DFT results

Formula, Space group, Case, Theory, Remark, Result, observed
HfZrS4, C2/m, "sheet, 2 layers", LDA, -, calculated smallest direct gap 0.891 eV, -
gallium phosphide (GaP), -, "(110) face, 3.8 Å film", HSE06@PBE, -, calculated smallest direct gap 2.835 eV, bulk GaP (F-43m): smallest direct gap 2.78 eV (E0 end point of the alloy series)
HfMoN2, "P-6m2, no. 187", -, PBEsol, -, elastic constant C13 174.2 GPa; elastic constant C33 669.5 GPa; elastic constant C44 194.4 GPa; Poisson's ratio (Hill average) 0.241; longitudinal speed of sound in a polycrystal 7.010 km/s; transverse speed of sound in a polycrystal 4.092 km/s, -
1T-NiTe2, P-3m1, -, LDA, doubtful: it includes the strain energy of another functional's geometry, energy of formation -0.23 eV/atom, formation enthalpy -21 kcal/mol (298 K)
Hg5Se2Te3, "C2, no. 5", -, PBE, -, shortest distance between two atoms 2.720 Å, -
Mg2CdO3, "C2/m, no. 12", "(100) face, 6.6 Å film", PBEsol, -, ionization energy 4.76 eV, -
MgCdZnO3, "P1, no. 1", "Cl incorporated on the O sublattice (Cl_O) (next to 1 Cd and 3 Mg), 1 in 12", PBE, doubtful: it includes the strain energy of another functional's geometry, substitution energy 2.06 eV, -
Sc2Sb2SeS3Te2, -, sheet, PET-MAD-S 1.6 (machine-learned potential), -, energy of mixing from ScSbSe2Te and ScSbS2Te as such sheets -20.19 meV/atom, -
Mo4Se5Te3, "P3m1, no. 156", "Sb incorporated on the Te sublattice (Sb_Te) (site 2 of 3), 1 in 9", PBE+D3(BJ), -, substitution energy 0.89 eV, -
FePtPdNi, Pmmm, "Ga substituting for Fe, 25% Ga", PBE, -, density of states within about 0.4 eV of the Fermi level 0.790 states/eV per atom; spin polarisation near the Fermi level -44.54 %; net spin moment of the cell 14.49 μB; largest spin moment on one atom 3.116 μB, -
Cs3KBr4, "Im-3m, no. 229", -, HSE06@PBE, -, calculated band gap 4.99 eV, -
NiAs2, Fm-3m, -, LDA, -, density of states within about 0.2 eV of the Fermi level 0.290 states/eV per atom, -
ReNCl4, I4, "neutral Cl-on-N antisite, 24-atom cell", PBEsol, "doubtful: the moment doesn't fit the electron count, so bands are partly filled on this k-mesh", net spin moment of the cell 1.706 μB; largest spin moment on one atom 0.247 μB, -
Mo3SeS5, -, sheet, r2SCAN+rVV10, doubtful: it includes the strain energy of another functional's geometry, energy of formation -0.94 eV/atom, -
A15 tantalum, -, "(001) face, 3.3 Å film", PET-OMat-S (machine-learned potential), -, surface energy 2.64 J/m2, Ta (Im-3m): mean surface energy 2.5 J/m² (solid at melting point)
MgCdF4, "P4/mmm, no. 123", -, PBE+D3(BJ), doubtful: it includes the strain energy of another functional's geometry, energy of mixing from CdF2 and MgF2 in the Fm-3m structure 33.52 meV/atom, -
ZnSb2, "Pa-3, no. 205", "(001) face, 16.4 Å film", PBE+rVV10L, -, calculated band gap 0.00 eV, -
alpha-RbC2N3, -, "(010) face, 9.8 Å film", PW91, -, ionization energy 6.23 eV, -
MnZn, Pm-3m, "(110) surface, 10.4 Å film", PBE, doubtful: it includes the strain energy of another functional's geometry, surface energy 1.53 J/m2, -
HZO (HfZrO4), "Pmmn, no. 59", "(010) face, 7.2 Å film", PBE, -, ionization energy 5.95 eV, -
ThHg2, -, "(11-20)-oriented film, about 7 Å thick, with In for the outermost Hg", PBEsol, -, calculated band gap 0.00 eV, -
ZrTi2S6, "P-3m1, no. 164", -, r2SCAN, -, calculated widest gap near the Fermi level 0.303 eV; calculated gap between filled and empty levels 0.303 eV, -
FeCoB, "Ima2, no. 46", "(010) face, 5.0 Å film", PBE, -, work function 3.37 eV, -
SnGe, "P6_3mc, no. 186", -, LDA, -, volume 28.1 Å³/atom, -